Simulation summary

[DFT-r2SCAN] ThAu2Al2 (space group I4/mmm): shear modulus = 47 GPa, elastic modulus (E) = 124 GPa
[HSEsol] Al2SbAs (space group P-4m2): magnetic moment per atom = 0.00 μB per atom
[DFT-r2SCAN] CuMg4O5 (space group I4/mmm): formation energy from the elements = -2.49 eV/atom
[DFT-r2SCAN] RbLaF4 (space group Pnma): formation energy from the elements = -4.01 eV/atom
[DFT-r2SCAN] Eu4Sb2O (space group I4/mmm): shear modulus = 31 GPa, elastic modulus (E) = 77 GPa
[DFT-r2SCAN] Li2AgF4(10-2) slab (space group P2_1/c): surface energy = 0.31 J m⁻²
[DFT-r2SCAN] MoZn7 (space group Fm-3m): shear modulus = 52 GPa, elastic modulus (E) = 135 GPa
[DFT-r2SCAN] AgGaS2 (space group Pna21): volume per atom = 21.6 A^3/atom [experimental value: AgGaS2 (I-42d): volume = 21.30 Å³/atom (diffraction)]
[DFT-HSE06] GaV3O8 (space group Cm): calculated VBM–CBM gap = 2.19 eV
[DFT-HSE06] BaLa2O4 (space group Pnma): calculated Eg^dir = 4.66 eV, calculated band-gap energy (incl. SOC) = 4.53 eV, crystal density = 6.36 g/cm3, energy above the convex hull of competing phases = 3 meV atom⁻¹
[DFT-r2SCAN] Y3Mg2Tl (space group P-3m1): bulk modulus K = 51 GPa
[r2SCAN+rVV10] La4Pd3Sn (space group Pmm2): shear modulus = 19 GPa, elastic modulus (E) = 52 GPa
[DFT-r2SCAN] Nb2RuB2 (space group P4/mnc), N_i defect: binding energy of an extra nitrogen atom to the host lattice = 0.46 eV, V(host + one N atom) − V(host) = 5.9 Å^3, change in total magnetization of the cell upon insertion of one N atom = 0.00 μ_B
[the study of adsorption in HSE06+D4 (starting from r2SCAN's structures)] Ti8N5 (space group P-4m2), (001) surface: adsorption energy ΔE_O calculated with HSE06+D4 = -3.19 eV
[PET-MAD] UNiRu2(112) slab (space group P4/mmm): non-dissociative H2 adsorption energy for structures optimised and evaluated with a machine-learning interatomic potential = -0.64 eV
[r2SCAN+rVV10] BaSc2F8 (space group C2): formation energy from the elements = -4.28 eV/atom
[the study of adsorption in HSE06+D4 (starting from r2SCAN's structures)] ZnBeO2 (space group I-42d), (110) surface: adsorption energy ΔE_F calculated with HSE06+D4 = 1.475 eV
[DFT-r2SCAN] cubic trivanadium silicide(100) slab: work function φ = 3.76 eV [experimental value: V3Si (A15 (beta-tungsten structure), Pm-3n): work function = 4.4 eV ((001) face, previous measurement quoted)]
[DFT-r2SCAN] brannerite cadmium metavanadate(10-1) slab: surface energy = 0.49 J m⁻²
[DFT-r2SCAN] Ni2RhB (space group Cmcm): volume per atom = 10.1 A^3/atom
[r2SCAN+rVV10] Ac3InSe6(221) slab (space group Cmc2_1): surface energy = 0.60 J m⁻²
[r2SCAN+rVV10] Pb2GeO4 (lead orthogermanate) (space group P4_2/mbc), (110) face: IP = 4.45 eV
[DFT-r2SCAN] Ti7Nb8FeC16 (space group P-1): volume per atom = 10.7 A^3/atom
[PBE0] Pb8RhGe7F48 (space group P-1): calculated VBM–CBM gap = 3.23 eV